DFT results

compound  space group  case  functional  largest atomic spin magnetic moment [μ_B]  experiment
CdCl2-type NiI2  R-3m  -  r2SCAN+rVV10  1.374  ordered moment 1.6 μB (for Ni, at 4.2 K)
β-BaFe2S4  I4/m  -  WC  2.682  -
Na2FeCoF6  C2/m  -  AM05  3.693  -
Li$_{2}$ReCl$_{6}$  -  2D sheet  DFT-PBE  2.216  -